Computed values

HSE06 hybrid DFT gives silver chromium oxide (AgCr3O8) (C2/m) a theoretical Eg (direct) of 2.41 eV.
HSE06 hybrid DFT predicts that indium selenide (InSe) (I4/mmm) has a theoretical Eg (direct) of 1.40 eV and a theoretical band-gap energy (incl. SOC) of 0.08 eV. Experiment gives InSe (phase not stated) a band gap of 1.26 eV (direct). Experiment gives InSe (rhombohedral, R3m) a smallest direct gap of 1.35 eV.
HSE06 hybrid DFT gives strontium gallium oxide (Sr3Ga2O6) (I4/mmm) a theoretical Eg (direct) of 3.55 eV and a theoretical band-gap energy (incl. SOC) of 2.84 eV.
HSE06 hybrid DFT gives strontium gallium arsenide (SrGa2As2) (R-3m) a theoretical Eg (direct) of 0.20 eV.
HSE06 hybrid DFT predicts that Rb5O2F (Cmcm) has a theoretical Eg (direct) of 1.42 eV.
HSE06 hybrid DFT gives Li2SnTeO6 (Pnn2) a theoretical Eg (direct) of 4.21 eV and a theoretical band-gap energy (incl. SOC) of 4.21 eV. When it is measured, the band gap is 4.0 eV.
HSE06 hybrid DFT gives cesium lead telluride (Cs2PbTe2) (P2_1/c) a theoretical Eg (direct) of 1.76 eV and a theoretical band-gap energy (incl. SOC) of 1.37 eV.
HSE06 hybrid DFT predicts that double perovskite Ba2InSbO6 has a theoretical Eg (direct) of 2.62 eV.
HSE06 hybrid DFT predicts that zinc aluminum selenide (Zn3Al2Se6) (R3) has a theoretical Eg (direct) of 2.92 eV and a theoretical band-gap energy (incl. SOC) of 2.83 eV.
r2SCANh predicts that copper zinc tin sulfide (Cu2ZnSnS4) (Pmn2_1) has a theoretical Eg (direct) of 1.13 eV, a density ρ of 4.60 g/cm³ and a formation energy with respect to competing phases of 7 meV atom⁻¹. Measurements on Cu2ZnSnS4 (kesterite, I-4) find a density of 4.56 g/cm³.
HSE06 hybrid DFT predicts that Dion–Jacobson CsBiNb2O7 has a theoretical Eg (direct) of 4.11 eV.
HSE06 hybrid DFT gives K2ZrGe2O7 (C2/c) a theoretical Eg (direct) of 5.95 eV, a theoretical band-gap energy (incl. SOC) of 5.95 eV, a density ρ of 4.03 g/cm³ and a formation energy with respect to competing phases of -44 meV atom⁻¹.
HSE06 hybrid DFT gives manganese tin oxide (MnSn2O6) (Pbcn) a theoretical Eg (direct) of 3.38 eV, a density ρ of 6.63 g/cm³ and a formation energy with respect to competing phases of 47 meV atom⁻¹.
r2SCANh gives strontium hafnium tin oxide (Sr4HfSn5O16) (Cm) a theoretical Eg (direct) of 3.69 eV, a theoretical band-gap energy (incl. SOC) of 3.59 eV, a density ρ of 5.71 g/cm³ and a formation energy with respect to competing phases of 156 meV atom⁻¹.
HSE06 hybrid DFT predicts that silver mercury bromide (AgHgBr3) (Cmc2_1) has a theoretical Eg (direct) of 1.96 eV and a theoretical band-gap energy (incl. SOC) of 1.95 eV.
HSE06 hybrid DFT predicts that Ba5OS4 (I4) has a theoretical Eg (direct) of 3.32 eV and a theoretical band-gap energy (incl. SOC) of 3.18 eV.